First-principles data

| Formula | Space group | Functional | V/N [Å³/atom] | measured |
|---|---|---|---|---|
| Co3NiSi4 | R3, no. 146 | r2SCAN | 11 | - |
| Pb15TiO17 | Pmm2, no. 25 | r2SCAN+rVV10 | 19 | - |
| ScTiS3 | R-3, no. 148 | r2SCAN | 20 | - |
| K2BiNbO6 | Fm-3m, no. 225 | HSE06 | 13 | - |
| Rb10Ca2O7 | P1, no. 1 | r2SCAN | 25 | - |
| Ga2GeO5 | Pbcm | r2SCAN | 12 | - |
| Na2InBi | Fm-3m, no. 225 | r2SCAN+rVV10 | 27 | - |
| LiPN2 | I-42d, no. 122 | r2SCAN | 9 | volume = 9.31 Å³/atom (diffraction) |